We ran HSE06 on Ag₂Nb (space group P6/mmm, #191) and found that its atomic volume is 17.1 Å^3/atom. We ran PBEsol on MoLa₆O₁₂ (space group R3̄, #148) and found that its atomic volume is 15.6 Å^3/atom. When NaCrTe2 (space group P-3m1) is calculated with PBEsol, the atomic volume is 25.4 Å^3/atom. When C4H12Cl2CoN20 (P4nc) at ambient pressure is measured, the volume is 10.23 Å³/atom (153 K, diffraction). We ran r2SCAN+rVV10 on C₄H₁₂Cl₂CoN₂₀ (space group P4nc, #104) (at 4 GPa) and found that its atomic volume is 8.6 Å^3/atom. In the lab, ZrBaO3 (Pm-3m) shows a volume of 14.73 Å³/atom (diffraction). When ZrBaO₃ (space group I4/mcm, #140) is calculated with PBEsol, the atomic volume is 14.6 Å^3/atom. When C8H18N4O6 (P21/c) at ambient pressure is measured, the volume is 9.10 Å³/atom (300 K, diffraction). We ran rVV10 on C₈H₁₈N₄O₆ (space group P2₁/c, #14) (at 0.5 GPa) and found that its atomic volume is 7.9 Å^3/atom. We ran r2SCAN on Y₃La₅Sb₈ (space group R3̄m, #166) and found that its atomic volume is 33.3 Å^3/atom. We ran EAM (force field) on Co2PtAl4 (space group Imm2) (remark: doubtful: it relaxed to a cell whose proportions differ from the given one's by over 8%) and found that its atomic volume is 14.4 Å^3/atom. When PbGe₉ (space group I4̄m2, #119) (-0.5% biaxial strain in the (100) plane) is calculated with GFN1-xTB (tight binding), the atomic volume is 25.7 Å^3/atom. We ran HSE06 on CsScTe₂O₈ (space group P3̄m1, #164) and found that its atomic volume is 21.2 Å^3/atom. We ran rev-vdW-DF2 on SrInN (space group P4/nmm) and found that its atomic volume is 20.8 Å^3/atom. We ran PBEsol on Hg₄SSe₂Te (space group Pmm2, #25) (at 2 GPa) and found that its atomic volume is 28.3 Å^3/atom. When In₂Bi₂Te₃S₃ (space group Pm, #6) is calculated with HSE06+D3, the atomic volume is 29.1 Å^3/atom. We ran PBEsol on RhKCsF₆ (space group P3m1, #156) and found that its atomic volume is 17.3 Å^3/atom. We ran r2SCAN+D3(BJ) on In₆SnTe₁₀ (space group R3̄m, #166) and found that its atomic volume is 31.2 Å^3/atom. When Ni₃Sr₄Sb (space group Pmm2, #25) is calculated with r2SCAN+rVV10, the atomic volume is 27.5 Å^3/atom. We ran rev-vdW-DF2 on Sr2MgI6 (space group C2/m) and found that its atomic volume is 41.7 Å^3/atom. As measured, unstrained HfSiO4 (I41/amd) has a volume of 10.73 Å³/atom (diffraction). When HfSiO4 (space group I41/amd) (-0.75% uniaxial strain along [110]) is calculated with r2SCAN, the atomic volume is 10.7 Å^3/atom. We ran r2SCAN on Mo2As2P (space group Cm) and found that its atomic volume is 17.0 Å^3/atom. When LiGeP (space group R3m, #160) is calculated with r2SCAN, the atomic volume is 18.9 Å^3/atom. When Ru2RhAl4 (space group R-3m) is calculated with HSE06, the atomic volume is 14.5 Å^3/atom. We ran PBE on CoRh₄Sc₃C₂ (space group P4/mbm, #127) and found that its atomic volume is 13.3 Å^3/atom. We ran TM on Al₂CuNi (space group P4/mmm, #123) and found that its atomic volume is 12.2 Å^3/atom. We ran PET-OMat-S (machine-learned potential) on TiZnN₂ (space group P3m1, #156) and found that its atomic volume is 10.9 Å^3/atom. When Al₃InN₃Sb (space group Cm, #8) is calculated with WC, the atomic volume is 15.8 Å^3/atom. When Tl₅MgAu₆Ba₂ (space group Pm, #6) is calculated with r2SCAN, the atomic volume is 25.9 Å^3/atom. We ran PBEsol on LuAgRb₂F₆ (space group Fm3̄m, #225) and found that its atomic volume is 18.3 Å^3/atom. When Ag₃NO₃Se (space group R3c, #161) (+0.5% uniaxial strain along [1-100]) is calculated with PET-MAD-S 1.6 (machine-learned potential), the atomic volume is 14.9 Å^3/atom. When ScNaTe₂ (space group R3̄m, #166) is calculated with HSE06, the atomic volume is 28.9 Å^3/atom. When Mg2Zn6SeSTe6 (space group Cm) is calculated with PBEsol, the atomic volume is 27.1 Å^3/atom. We ran EAM (force field) on Ag₇Pt₃ (space group C2/m, #12) (+0.75% biaxial strain in the (001) plane) and found that its atomic volume is 15.9 Å^3/atom. We ran CHGNet 0.3.0 (machine-learned potential) on VTi₂Te₄ (space group P1̄, #2) (+2.4% biaxial strain in the (001) plane) and found that its atomic volume is 24.7 Å^3/atom.